Simulation summary

Crystal & Space group & Case & Method & Remark & Result & measured \\
\hline
scandium thiophosphate (ScPS$_4$) & P$\bar{1}$, triclinic & - & r²SCAN+rVV10 & - & formation enthalpy -1.08 eV/atom & - \\
cobalt(II) oxide (CoO) & P6$_3$/mmc, hexagonal & - & r²SCAN+U & - & maximum on-site magnetic moment 2.58 Bohr magnetons; energy advantage of parallel spin alignment over the best alternative arrangement -65.1 meV per magnetic atom & CoO (Fm-3m): ordered moment 3.8 μB (for Co, bulk) \\
InAlNbSe5 & P-1 & - & r²SCAN+rVV10 & - & magnetization M 0.00 μB per atom & - \\
MnNi$_6$Ge & Fm$\bar{3}$m, cubic & - & DFT-r2SCAN & - & maximum on-site magnetic moment 3.55 Bohr magnetons; μ_0M_s 0.84 T; magnitude of the spin polarization at the Fermi level 24 %; energy advantage of parallel spin alignment over the best alternative arrangement 31 meV per magnetic atom & - \\
LaTi$_4$Sb$_{12}$ & Im$\bar{3}$, cubic & - & DFT-r2SCAN & - & formation enthalpy -0.28 eV/atom & - \\
Si$_3$BC$_3$S & P$\bar{3}$m1, trigonal & - & DFT-HSE06 & - & calculated E$_{gap}$ 1.88 eV & - \\
NaFeO3 & Cmcm & - & DFT-HSE06 & - & calculated smallest direct gap 0.47 eV & - \\
Mn$_2$NbAl & Fm$\bar{3}$m, cubic & double counting: fixed, bands: pbesol, kelvin: 600 & PBEsol+DMFT at 600 K with a fixed double counting, paramagnetic & - & DMFT bandgap E$_g$ in the PM phase 0.0 eV; mass renormalisation factor within DMFT 3.00; γ per formula unit (DMFT) 52.0 mJ/(mol K²); largest dynamically screened local magnetic moment along a single axis in the paramagnetic phase (DMFT) 1.60 Bohr magnetons; largest equal-time local moment ⟨m_z²⟩^(1/2) from dynamical mean-field theory (DMFT) 2.50 Bohr magnetons & - \\
Co$_3$B$_7$O$_{13}$Br & Cc, monoclinic & - & DFT-r2SCAN & - & formation enthalpy -2.19 eV/atom & - \\
CaHf$_2$O$_5$ & P2$_1$/c, monoclinic & - & DFT-r2SCAN & - & calculated density 8.96 g/cm^3; energy above the convex hull of competing phases 56 meV/atom; energy of cohesion 7.28 eV/atom & - \\
CoAl2Si & Cmcm & - & DFT-r2SCAN & - & atomic volume 14.2 A^3/atom & - \\
Sc$_2$CrS$_4$ & I4$_1$/amd, tetragonal & - & DFT-r2SCAN & - & average voltage vs. Li down to 0.05 V 0.67 V; gravimetric Li capacity (0.05 V lower cut-off) 794 mAh/g; volume expansion on discharge to 0.05 V vs. Li metal 71 % & - \\
Mn2BN & P-6m2 & - & DFT-r2SCAN & - & atomic volume 7.9 A^3/atom & - \\
cobalt ludwigite (Co$_3$O$_2$(BO$_3$)) & - & - & r²SCAN+U & - & atomic volume 9.2 A^3/atom & volume 9.17 Å³/atom (diffraction) \\
ZnNiFeInO5 & P3m1 & - & r²SCAN+U & - & compression modulus 167 GPa & - \\
LiCuTe(331) slab & F$\bar{4}$3m, cubic & - & r²SCAN+rVV10 & - & surface formation energy 0.41 J/m² & - \\
TaFe2As3 & P63/mcm & - & r²SCAN+rVV10 & - & calculated density 8.81 g/cm^3; energy above the convex hull of competing phases 146 meV/atom; energy of cohesion 4.75 eV/atom; DOS at E$_F$ 0.38 per eV per atom & - \\
Nd$_{13}$Co$_{18}$H$_{24}$ & P4/mmm, tetragonal & - & DFT-r2SCAN & 4f moments left out; the magnetic order is undecided & magnetization M 0.60 μB per atom & - \\
LaCrCoSi2 & P4/nmm & (102) surface & DFT-PBEsol & - & surface formation energy 1.71 J/m² & - \\
Cu$_5$ScO$_4$ & Pmma, orthorhombic & - & PET-MAD, harmonic, on a structure that the potential relaxed and DFT didn't & - & wavenumber of the lowest-lying q = 0 optical phonon computed with an ML potential (negative for an unstable mode) 11 1/cm; ω$_{max}$(Γ) (MLIP, no LO-TO splitting) 755 1/cm; minimum phonon frequency over cell-doubling q-points with a machine-learned interatomic potential (negative values denote imaginary frequencies) 5 1/cm; frequency of the most unstable phonon mode with a machine-learned interatomic potential (negative, or 0 if all modes are stable) 0 1/cm; maximum phonon frequency (machine-learning potential) 755 1/cm; mean phonon frequency ⟨ω⟩ (MLIP) 295 1/cm & - \\
Li8O(SO4)3 & Fm-3c & - & DFT-HSE06 & - & calculated E$_{gap}$ 6.22 eV & - \\
Ba$_2$RuO$_6$ & Cmcm, orthorhombic & - & DFT-r2SCAN & - & formation enthalpy -1.86 eV/atom & - \\
MnPd$_4$Te(001) slab & I4/mmm, tetragonal & - & DFT-r2SCAN & - & surface formation energy 0.15 J/m² & - \\
Ti6CN & P-31c & - & DFT-r2SCAN & - & compression modulus 159 GPa & - \\